DFT results

We ran GFN1-xTB (tight binding) on PtS2Se2Ti in P-3m1 ((0001) biaxial strain, ε = +1%) (remark: doubtful: it relaxed to a cell whose proportions differ from the given one's by over 8%) and found that its calculated VBM–CBM gap is 0.00 eV.
We ran LDA on argutite (GeO2) (ε = +1.6% along [100], all other strain components zero) and found that its calculated VBM–CBM gap is 1.82 eV. Measurements on unstrained GeO2 (rutile, P42/mnm) find an optical gap of 5.35 eV (direct-allowed transition).
We ran GGA-PBEsol on ordered HfSe1.75Te0.25 in Cm (constrained to the Pt4Se7Te lattice) and found that its calculated VBM–CBM gap is 0.00 eV.
We ran r²SCAN on KNiO3Y in Imm2 and found that its calculated VBM–CBM gap is 0.73 eV.
When ordered Ga0.6Al0.4N in I-4m2 is calculated with HSE06+D3(BJ), the calculated VBM–CBM gap is 3.58 eV. Experiment gives Ga0.6Al0.4N (alloy, wurtzite, P63mc) a band gap of 4.22 eV (film, 295 K, optical transmission).
We ran LAK on Hf8O13 in R-3 (+1.6% (10-10) biaxial strain, out-of-plane dimension fixed) and found that its calculated VBM–CBM gap is 0.79 eV.
We ran GGA-PBE on rock-salt FLi and found that its calculated VBM–CBM gap is 8.88 eV. As measured, it has a band gap of 13.6 eV (NaCl structure).
We ran r2SCAN+D3(BJ) on ordered MoSe1.5Te0.5 in P3m1 (P3m1 chemical order, 6% hetero-pairs) and found that its calculated VBM–CBM gap is 0.74 eV. As measured, MoSe1.5Te0.5 (alloy, P63/mmc) has an optical gap of 1.42 eV (1 layer, photoluminescence peak).